Q: What does DFT-HSE06 give for MgZn7SSe7 (space group Cm)?
A: The computed maximum gap around the Fermi energy is 2.640 eV and the computed HOMO-LUMO gap is 2.640 eV.

Q: What does TM give for bismuth replacing aluminum in zincblende AlSb (substituted fraction x = 1/27) (remark: doubtful: it includes the strain energy of another functional's geometry)?
A: The substitution energy E_sub is 1.4 eV.

Q: What does mBEEF give for the (100) surface of Cu8Ge (space group I4/mmm) (d_slab = 7.6 Å)?
A: The mean density of states in a window of roughly ±0.2 eV centred on E_F is 0.334 states/eV per atom.

Task: estimate the DFT-r2SCAN result for Ti12NiAl3 (space group P4/mmm).
Answer: a 4.005 Å and c-axis lattice parameter 16.11 Å

Task: estimate the DFT-r2SCAN result for a neutral antimony monovacancy (V_Sb) (next to 2 Al and 2 Ga) in Ga5AlAs4Sb2 (space group Pmm2) (simulation box of 24 atoms).
Answer: computed HOMO-LUMO gap 0.000 eV

Q: What does DFT (LDA) give for the (100) surface of Cs2TiBr5I (space group I4mm) (d_slab = 11.5 Å)?
A: The electron affinity χ is 5.1 eV.

Task: estimate the DFT-r2SCAN result for Sn2Pb3STe4 (space group Imm2).
Answer: optical absorption threshold at 10 per micron 1.230 eV, reflectance R at λ = 589 nm 61.13 %, refractive index at 589 nm 5.113, extinction coefficient k at 589 nm 3.904, refractive index at 193 nm 1.264 and extinction coefficient k at 193 nm 1.718

Q: What does DFT-HSE06 give for a neutral C vacancy (site 2 of 2) in HfNb2Ti3C6 (space group C2/m) (36-atom cell, from the pure elements) (remark: doubtful: it includes the strain energy of another functional's geometry)?
A: The defect formation energy is 0.6 eV.

Q: What does DFT-r2SCAN give for substitutional gallium on the magnesium site (Ga_Mg) (6-fold site) in Mg2Mo3O8 (space group P63mc) (1 of 4 replaced) (remark: doubtful: this method may have relaxed the cell to another structure than the given one)?
A: The a is 5.734 Å, the c-axis lattice parameter is 10.12 Å, the average distance from the impurity site to the 6 nearest atoms is 1.983 Å and the per-atom volume change ΔV/V_0 is -2.761 %.

Task: estimate the MACE-MPA-0 (machine-learned potential) result for GaPTe2Se2 (space group P1).
Answer: bulk elastic modulus 18 GPa

Task: estimate the LDA (VWN) result for Mn substituting for Ru (site 4 of 4) in Ru7Rh (space group P-6m2) (14.3% Mn).
Answer: mean density of states in a window of roughly ±0.4 eV centred on E_F 0.960 states/eV per atom

Task: estimate the DFT-r2SCAN result for substitutional copper on the cobalt site (Cu_Co) in SrCo3Ge2 (space group P6/mmm) (1 of 18 replaced).
Answer: a 5.476 Å, c-axis lattice parameter 3.543 Å, average distance from the impurity site to the 4 nearest atoms 2.449 Å and per-atom volume change ΔV/V_0 0.546 %

Q: What does DFT-r2SCAN give for the (110) surface of FeSi2 (space group Fm-3m) (d_slab = 9.4 Å)?
A: The computed E_gap is 0.0 eV.
Measurements on bulk FeSi2 (beta (orthorhombic), Cmce) find a band gap of 0.81 eV (single crystal, 4 K, optical transmission).

Q: What does r2SCAN+D3(BJ) give for substitutional lead on the silicon site (Pb_Si) in 1T-SiTe2 (1 of 9 replaced)?
A: The a is 3.827 Å, the c-axis lattice parameter is 6.853 Å, the average distance from the impurity site to the 6 nearest atoms is 3.021 Å and the per-atom volume change ΔV/V_0 is 4.247 %.

Task: estimate the DFT-r2SCAN result for a (100)-oriented film of Ru5Rh (~12 Å thick ({10-11} of the parent hexagonal lattice), outermost Ru replaced by Ag).
Answer: mean density of states in a window of roughly ±0.2 eV centred on E_F 1.018 states/eV per atom

Task: estimate the rev-vdW-DF2 result for Mo2S2SeTe (space group Cm) (remark: doubtful).
Answer: CBM effective mass 0.60 mₑ

Task: estimate the DFT-HSE06 result for Ca6SeTe5 (space group C2/m).
Answer: computed direct band gap 3.042 eV and harmonic mean of the directional hole effective masses 0.347 mₑ

Q: What does DFT-r2SCAN give for Ruddlesden-Popper Sr2TiO4 (space group I4/mmm)?
A: The a is 3.894 Å and the c-axis lattice parameter is 12.61 Å.
In the lab, it shows a = 3.884, c = 12.6 Å (K2MgF4 type).

Q: What does DFT-HSE06 give for a neutral iridium antisite on the lanthanum site (Ir_La) in La2Ir4GaAs3 (space group P-4m2) (simulation box of 30 atoms)?
A: The mean density of states in a window of roughly ±0.4 eV centred on E_F is 0.369 states/eV per atom.

Task: estimate the HSE06+D3(BJ) result for Ti2VSe6 (space group C2/m).
Answer: net spin moment 0.2 Bohr magnetons per atom

Task: estimate the DFT-HSE06 result for the (11-20) surface of NaBC (space group P63/mmc) (7.0 Å film).
Answer: computed E_gap 1.7 eV

Task: estimate the SCAN+rVV10 result for substitutional indium on the tin site (In_Sn) in YScPd4Sn2 (space group R-3m) (1 of 8 replaced).
Answer: mean density of states in a window of roughly ±0.4 eV centred on E_F 0.459 states/eV per atom

Q: What does DFT-HSE06 give for a neutral nickel monovacancy (V_Ni) (next to 6 Ag and 6 Ni) in Ni7Ag2 (space group P-31m) (simulation box of 27 atoms)?
A: The mean density of states in a window of roughly ±0.4 eV centred on E_F is 0.311 states/eV per atom, the spin polarisation near the Fermi level is -45.27 % and the maximum atom-resolved spin moment is 1.111 μB.

Task: estimate the PBEsol+DMFT result for the (100) surface of NiS2 (space group Pnnm) (d_slab = 9.0 Å).
Answer: largest paramagnetic-state d-shell local moment at long times 0.346 μB, maximum instantaneous local moment of a d shell 1.108 μB and mass enhancement m*/m 1.688